DFT results

At the r²SCAN level, calcite-type scandium borate shows a computed energy band gap of 4.81 eV.
At the r²SCAN level, Ag3 Ge2 Na1 O6 [P6_3/mcm, hexagonal] shows an elastic shear modulus of 47 GPa and an E of 125 GPa.
At the r²SCAN level, ordered ZnGeAs0.5P1.5 [C2, monoclinic] shows a bulk modulus of 81 GPa.
At the r²SCAN level, As2 Ba1 O8 Zn2 [R-3, rhombohedral] shows a formation energy from the elements of -1.88 eV atom⁻¹.
At the r2SCAN+U+rVV10 level, a (021) slab of copper(II) oxide [P2_1/c, monoclinic] (remark: may be polar) shows a surface formation energy of 1.91 J/m².
Experimentally, TiO2 (Pnma) has a volume of 11.43 Å³/atom (diffraction). At the revTPSS level, ramsdellite titania shows a volume per atom of 11.5 Å^3/atom.
According to r²SCAN, B2 Be1 Gd2 O7 [P-42_1m, tetragonal] (remark: the magnetic order is undecided) has a net magnetic moment μ of 0.00 μ_B/atom.
According to r²SCAN, Zr2Ta4C5 [C2/m] has an elastic shear modulus of 169 GPa and an E of 415 GPa.
At the r2SCAN+rVV10 level, TlY(C2O4)2·4H2O [I41/a] shows a volume per atom of 11.2 Å^3/atom.
According to r2SCAN+rVV10, Br12 Pr7 S1 [R-3, rhombohedral] has an elastic shear modulus of 15 GPa and an E of 39 GPa.
According to r²SCAN, Hg3 Mo4 Nb4 Pd1 [C2/m, monoclinic] has a formation energy from the elements of 0.02 eV atom⁻¹.
According to r²SCAN, Ca2 O12 Re1 Tl1 W2 [C2/c, monoclinic] has a net magnetic moment μ of 0.00 μ_B/atom.
According to HSE06, Bi2 Ge1 O5 [Cmc2_1, orthorhombic] has a formation energy from the elements of -1.38 eV atom⁻¹.
At the r²SCAN level, sillenite Bi12ZnO20 (remark: with most of the surface rearranged) shows a weighted surface energy of the Wulff shape of 0.34 J/m², a particle flatness (Wulff model) of 1, an elongation of the equilibrium morphology of 1, a Wulff crystal sphericity of 0.97 and a ΔEf (5 nm particle) of -1.178 eV atom⁻¹.
According to r²SCAN, a (01-1) slab of Al5 Ba2 Li1 Mg2 N8 [P-1, triclinic] has an E_vac − E_VBM (semilocal DFT) of 2.45 eV and a χ (semilocal DFT) of -0.37 eV.
According to HSE06, Al1 Ni1 Ta1 [F-43m, cubic] has a computed minimum direct band gap of 0.21 eV.
At the r²SCAN level, strontium hexafluorogermanate [R-3, rhombohedral] shows a crystal density of 4.63 g cm⁻³ and an energy relative to competing phases of -155 meV per atom.
At the r2SCAN+rVV10 level, ThTe4 [P21/m] shows a formation energy from the elements of -0.86 eV atom⁻¹.
At the HSE06 level, Cs2 S8 Sn2 Zn3 [C2, monoclinic] shows a computed energy band gap of 2.59 eV.
At the r2SCAN+rVV10 level, a (331) slab of Be3 Hg1 Te4 [P-43m, cubic] (remark: may be polar) shows a surface formation energy of 0.55 J/m².
At the r2SCAN+rVV10 level, Hg2CdBe3Te6 [I-42d] shows a bulk modulus of 51 GPa.
According to HSE06, Al1 Ga1 Nd1 O6 Tb1 [P2_1, monoclinic] (remark: 4f levels left out) has a computed minimum direct band gap of 6.85 eV.
At the r²SCAN level, Co39 Ga38 Zr3 [P4, tetragonal] (remark: the magnetic order is undecided) shows a maximum atomic magnetic moment μ_max of 1.08 μ_B, a net magnetization of 0.00 T, an absolute spin polarisation at the Fermi level of 0.00 % and an energy of the lowest non-ferromagnetic order relative to the ferromagnetic state of -24 meV per magnetic atom.
At the r²SCAN level, K16 Mo7 O29 [Pm, monoclinic] shows a crystal density of 2.91 g cm⁻³, an energy relative to competing phases of 50 meV per atom and an E_coh per atom of 4.79 eV atom⁻¹.